HSE06 gives the (11$\bar{2}$0) facet of rhombohedral SrPd$_{2}$Al in R$\bar{3}$m, no. 166 (thickness t = 8.7 Å) a workfunction of 3.5 eV.

optB88-vdW predicts that a (001) film of ScZrBi (about 8 Å thick (on the ordered crystal's own axes), with Hf for the outermost Sc) has a workfunction of 3.9 eV.

HSE06 predicts that a $\mathrm{Br_{S}}$ center (site 6 of 7) in a sheet of ordered HfS$_{1.4}$Se$_{0.6}$ (1 out of 14) (remark: doubtful) has a workfunction of 4.7 eV.

As measured, TaS2 (P-3m1) has a work function of 5.2 eV. rev-vdW-DF2 gives a sheet of 1T-TaS2 in P-3m1 (5 layers) a workfunction of 5.3 eV.

HISS+SOC gives a sheet of MoVTe4 in Cm (3 layers) (remark: doubtful) a workfunction of 5.1 eV.

r²SCAN predicts that the (0001) facet of hexagonal NbRu$_{3}$ in P6$_{3}$/mmc, no. 194 (thickness t = 6.5 Å) has a workfunction of 4.6 eV.

r2SCAN+SOC gives the (100) facet of tetragonal CuIn in I4/m, no. 87 (thickness t = 14.1 Å) a workfunction of 4.2 eV.

r²SCAN predicts that the (001) facet of orthorhombic Nb$_{6}$Mn$_{5}$Ru in Immm, no. 71 (thickness t = 19.4 Å) has a workfunction of 4.4 eV.

HSE06 gives the (11$\bar{2}$0) facet of trigonal CuZnTe$_{2}$ in P3m1, no. 156 (thickness t = 8.3 Å) a workfunction of 5.6 eV.

PBEsol gives a (10-10) film of MgYAl (thickness ~9 Å, Lu replacing the outermost Y atoms) a workfunction of 3.8 eV.

PBEsol gives a (001) film of Sc$_{2}$ZrN$_{3}$ (film thickness ~10 Å, {110}-oriented with respect to the parent cubic axes, In in place of the outermost Sc) a workfunction of 4.5 eV.

LDA predicts that the (110) surface of Zr8C3N2 in C2/m (5.6 Å film) has a workfunction of 2.7 eV.